DFT results

PBE gives CoFe (010) [Cmmm] (10.1 Å thin film) a total magnetic moment per atom of 2.23 μ_B/atom.

PBE predicts that α-cobalt has a total magnetic moment per atom of 1.64 μ_B/atom. In experiments on it, the saturation moment per atom is 1.73 μB (bulk value).

LDA gives the (110) surface of FeCu3 [P4/mmm] (3.6 Å film) a total magnetic moment per atom of 0.74 μ_B/atom.

PBE+D3(BJ) predicts that MnCo2O6 [C2/m] has a total magnetic moment per atom of 0.46 μ_B/atom.

PBEsol predicts that L11 CoPt (11-20) (9.3 Å thin film) has a total magnetic moment per atom of 1.12 μ_B/atom.

PBE gives the (110) surface of FeAl [Pm-3m] (8.0 Å film) a total magnetic moment per atom of 0.67 μ_B/atom.

r2SCAN gives FeCoNi (100) [C2/m] (17.8 Å thin film) a total magnetic moment per atom of 1.69 μ_B/atom.

AM05 gives L12-ordered CoPd3 (111) (6.7 Å thin film) a total magnetic moment per atom of 0.76 μ_B/atom.

PBE gives the (110) surface of Co2PtAl [Pmmm] (4.3 Å film) a total magnetic moment per atom of 0.84 μ_B/atom.

PBEsol gives Fe2P (diiron phosphide) [P-62m] a total magnetic moment per atom of 0.97 μ_B/atom. Experiment gives it a saturation moment per atom of 0.9567 μB (hexagonal Fe2P type, magnetisation).

PBEsol gives MgVF5 [C2/c] a total magnetic moment per atom of 0.29 μ_B/atom.

PBE predicts that the (101) surface of L10 NiFe [P4/mmm] (4.1 Å film) has a total magnetic moment per atom of 1.75 μ_B/atom.

PBEsol predicts that Fe2Mn (001) [I4/mmm] (5.3 Å thin film) (remark: doubtful) has a total magnetic moment per atom of 0.89 μ_B/atom.

PBEsol predicts that the (11-20) surface of RhCo [P-6m2] (9.3 Å film) has a total magnetic moment per atom of 1.34 μ_B/atom.

HSE06 predicts that a free-standing 2D crystal of rhombohedral chromium(III) chloride [R-3] (2L) has a total magnetic moment per atom of 0.75 μ_B/atom.

rev-vdW-DF2 gives a free-standing 2D crystal of tetragonal iron telluride (2L) a total magnetic moment per atom of 0.99 μ_B/atom.

PBEsol predicts that TiNbO4 (010) [Pnc2] (9.3 Å thin film) has a total magnetic moment per atom of 0.00 μ_B/atom.

vdW-DF-C09 predicts that AuCrO2 [R-3m] has a total magnetic moment per atom of 0.75 μ_B/atom.

PBE gives the (11-20) surface of PdFe [R-3m] (9.5 Å film) a total magnetic moment per atom of 1.63 μ_B/atom.

revPBE predicts that CdMnTe2 [P-3m1] has a total magnetic moment per atom of 1.20 μ_B/atom.

PBEsol gives a thin (110)-oriented layer of MgZnO2 (parent-cubic {100} orientation, thickness of about 8 Å, with replacement of the outermost zinc by iron) a total magnetic moment per atom of 0.49 μ_B/atom.

r2SCAN predicts that Nb4CrN5 [I4/mmm] (remark: not the ground state) has a total magnetic moment per atom of 0.29 μ_B/atom.

LDA+U gives TiTaO4 [P2_1/c] a total magnetic moment per atom of 0.16 μ_B/atom.

PBEsol gives Fe2CoPd (110) [P4/mmm] (5.7 Å thin film) a total magnetic moment per atom of 1.98 μ_B/atom.

WC predicts that LiGdAg2 [P4/mmm] has a total magnetic moment per atom of 1.84 μ_B/atom.

PBE gives the (110) surface of Heusler MnNi2Ge [Fm-3m] (8.2 Å film) a total magnetic moment per atom of 1.09 μ_B/atom.

PBEsol predicts that Mn8Ru4SiGe3 [P-43m] (remark: doubtful) has a total magnetic moment per atom of 0.50 μ_B/atom.

PBE predicts that NiAs-type chromium antimonide (11-20) [P6_3/mmc] (8.0 Å thin film) has a total magnetic moment per atom of 1.50 μ_B/atom.

PBE gives PdNi4 [R-3m] a total magnetic moment per atom of 0.61 μ_B/atom.

r2SCAN gives the (001) facet of FeB (iron monoboride) [Cmcm] (7.4 Å thin film) a total magnetic moment per atom of 0.91 μ_B/atom.

LDA gives Ta2MoCo (110) [Fm-3m] (4.5 Å thin film) a total magnetic moment per atom of 0.00 μ_B/atom.

PBEsol predicts that Cs2NiO2 [I4/mmm] has a total magnetic moment per atom of 0.40 μ_B/atom.